ZrTiTe3 (space group P21/m) was studied in r2SCAN+rVV10, where its E_form equals -0.97 eV atom⁻¹.

ScCoAsO (space group P4/nmm) was studied in r2SCAN meta-GGA, where its E_form equals -1.82 eV atom⁻¹.

CaPd3O4 (space group Pm-3n) was studied in r2SCAN meta-GGA, where its E_form equals -1.35 eV atom⁻¹.

Within r2SCAN meta-GGA, Y36Ir12O11 (space group P2/m) (no spin) is found to have an E_form of -1.61 eV atom⁻¹.

TiV2B4 (space group Immm) was studied in r2SCAN meta-GGA, where its E_form equals -0.98 eV atom⁻¹.

Measurements on Li2C2O4 (P21/c) find a formation enthalpy of -1375 kJ/mol, or -1.782 eV/atom (powder, 298.15 K, solution calorimetry). lithium oxalate (space group P21/c) was studied in r2SCAN meta-GGA, where its E_form equals -1.71 eV atom⁻¹.

YPd2Al (space group P63/mmc) was studied in r2SCAN meta-GGA, where its E_form equals -0.96 eV atom⁻¹.

Within r2SCAN+rVV10, MnTi7S24 (space group P1) is found to have an E_form of -1.07 eV atom⁻¹.

CuAu-ordered Ga0.5Al0.5As was studied in r2SCANh, where its E_form equals -0.56 eV atom⁻¹.

DyPdGa2 (space group Cmcm) was studied in r2SCAN meta-GGA, where its E_form equals -0.87 eV atom⁻¹.

Within r2SCAN meta-GGA, HfZr2N (space group C2221) is found to have an E_form of -1.04 eV atom⁻¹.

HfNb3C4 (space group R-3m) was studied in r2SCAN meta-GGA, where its E_form equals -0.76 eV atom⁻¹.

Within HSE06 hybrid DFT, Y16C7BiS8 (space group P-1) is found to have an E_form of -1.42 eV atom⁻¹.

BaGe3 (space group P63/mmc) was studied in r2SCAN meta-GGA, where its E_form equals -0.39 eV atom⁻¹.

Sr5Sn2N6 (space group C2/c) was studied in HSE06 hybrid DFT, where its E_form equals -0.41 eV atom⁻¹.

FeGaAl (space group P4/nmm) was studied in r2SCAN meta-GGA, where its E_form equals -0.10 eV atom⁻¹.

Within r2SCAN+U, Mg7Sn(CO3)8 (space group R-3) (spin polarization neglected) is found to have an E_form of -2.17 eV atom⁻¹.

Within HSE06+D3, Cu5Ge2Se7 (space group C2) is found to have an E_form of -0.29 eV atom⁻¹.

Within r2SCAN meta-GGA, NaCdSbS3 (space group C2/c) is found to have an E_form of -0.80 eV atom⁻¹.

Within r2SCAN meta-GGA, CsCl-type ScCd is found to have an E_form of -0.33 eV atom⁻¹.

GdNiGa3Ge (space group I4/mmm) was studied in r2SCAN meta-GGA, where its E_form equals -0.42 eV atom⁻¹.

Hf4MnZn3 (space group P4/mmm) was studied in r2SCAN meta-GGA, where its E_form equals -0.22 eV atom⁻¹.

Within HSE06 hybrid DFT, Na2BaGeO4 (space group P213) is found to have an E_form of -2.00 eV atom⁻¹.

UFeIr2 (space group P4/mmm) was studied in r2SCAN meta-GGA, where its E_form equals -0.50 eV atom⁻¹.

As measured, TiO(SO4) (phase not stated) has a formation enthalpy of -1637 kJ/mol (298 K). Within r2SCAN+rVV10, titanyl sulfate (space group C2/c) is found to have an E_form of -2.27 eV atom⁻¹.

Ti2MoCu (space group Fm-3m) was studied in r2SCAN meta-GGA, where its E_form equals -0.11 eV atom⁻¹.

SrCu3Si2 (space group P6/mmm) was studied in r2SCAN meta-GGA, where its E_form equals -0.15 eV atom⁻¹.

Within r2SCAN meta-GGA, Sr2Au3Si (space group Pmm2) is found to have an E_form of -0.73 eV atom⁻¹.

Within r2SCAN meta-GGA, BaMg4Ga2 (space group Cmmm) is found to have an E_form of -0.27 eV atom⁻¹.

Within r2SCAN meta-GGA, Ag8RhV7F48 (space group R-3) is found to have an E_form of -2.44 eV atom⁻¹.

beta-NbPd3 was studied in r2SCAN meta-GGA, where its E_form equals -0.44 eV atom⁻¹.

Ba3TaAs3O (space group Pnma) was studied in r2SCAN+rVV10, where its E_form equals -1.70 eV atom⁻¹.